Calculated properties

GaTaO₄ [P3₁21, No. 152]
functional: HSE06@PBE
calculated band gap: 6.43 eV
measured: GaTaO4 (P2/c): band gap = 4.61 eV (powder, diffuse reflectance)

ordered Sc₀.₂₅Ga₀.₅Al₀.₂₅N [P4̄2m, No. 111], at 16 GPa
functional: GGA-PBEsol
lowest ω_opt(Γ) (< 0 if imaginary): 180.0 1/cm
average high-frequency dielectric constant: 5.838

delta-HfN
functional: GGA-PBE
mean atomic volume: 11.7 A^3/atom
measured: volume = 11.53 Å³/atom (diffraction)

GdOF [R-3m]
functional: GGA-PBEsol
calculated band gap: 3.43 eV

BaMgBi₂Sb₂ [Cm, No. 8]
functional: GGA-PBE
mean atomic volume: 34.1 A^3/atom

ScGaAl4N6 [P3m1]
functional: GGA-PBE
harmonic mean of the directional hole effective masses: 0.755 m₀

AsGa₃N₄ [P3m1, No. 156]
functional: PBE0
calculated band gap: 1.18 eV

L10 NiFe, +1.6% uniaxial strain along [001], other dimensions held
functional: GGA-PBEsol
remark: without LO-TO splitting
ω_max(Γ): 286 1/cm

PdPt₃Ge₂Si₂ [Pm, No. 6]
functional: r²SCAN
electronic density of states near the Fermi level (within about 0.2 eV): 0.241 states/eV per atom

SnMoS₄ [P3m1, No. 156]
functional: r2SCAN+rVV10
mean atomic volume: 20.6 A^3/atom

Sr₂NiCoO₆ [P4/mmm, No. 123]
functional: GGA-PBEsol
electronic density of states near the Fermi level (within about 0.2 eV): 0.835 states/eV per atom
spin polarization near E_F: -76.73 %

ordered Sc₀.₅Ga₀.₅N [R3̄m, No. 166]
functional: SCAN
remark: doubtful: it includes the strain energy of another functional's geometry
formation enthalpy: -1.15 eV per atom

ordered Ga₀.₅Al₀.₅N [P3m1, No. 156], -2% biaxial strain in the (0001) plane
functional: GGA-PBE
out-of-plane strain normal to (0001): 0.967 %

ordered Mg₂Hf₀.₅Ti₀.₅O₄ [P222₁, No. 17], +2.4% biaxial strain in the (001) plane, other dimensions held
functional: HSE
calculated band gap: 5.26 eV

Si3C [P-4m2], +3.6% biaxial strain in the (001) plane
functional: GGA-PBEsol
lowest ω_opt(Γ) (< 0 if imaginary): 182.0 1/cm

Cs₃TaO₈ [I4̄2m, No. 121]
functional: HSE06@PBE
calculated direct band gap: 5.564 eV

CdSSe₄ [Pmn2₁, No. 31]
functional: GGA-PBEsol
mean atomic volume: 32.6 A^3/atom

NbZrO₄ [P4̄m2, No. 115], -1.5% biaxial strain in the (110) plane
functional: GGA-PBE
mean atomic volume: 10.9 A^3/atom

La₂Au₂GePb [P3m1, No. 156]
functional: PET-MAD-S 1.6 (machine-learned potential)
formation enthalpy: -0.83 eV per atom

GaN, +2% uniaxial strain along [1-100]
functional: PBE0@PBE
calculated direct band gap: 3.730 eV
measured: unstrained GaN (wurtzite, P63mc): band gap = 3.4 eV (optical)

Sc2InGaN4 [P3m1], on the lattice of Sc2InAlN4
functional: GW (G0W0 from PBE)
calculated direct band gap: 2.147 eV

La₂O₃ [P6/mmm, No. 191], started as P321
functional: MACE-MPA-0 (machine-learned potential)
mean atomic volume: 22.9 A^3/atom
measured: La2O3 (Ia-3): volume = 18.62 Å³/atom (diffraction)

K2NaAlF6 [Fm-3m], -2.25% biaxial strain in the (111) plane
functional: GGA-PBE
calculated band gap: 7.35 eV

VSnTe4 [P2/m]
functional: r2SCAN+rVV10
net magnetization: 0.22 μB per atom